LaLuB2O6 [P-1] was studied in HSE, where its computed VBM–CBM gap equals 6.60 eV. Within HSE, silver difluoride [I4/mcm, No. 140] is found to have a computed VBM–CBM gap of 1.00 eV. When AgF2 (alpha-AgF2, Pbca) is measured, the band gap is 2.2 eV (ceramic, spectroscopic ellipsometry).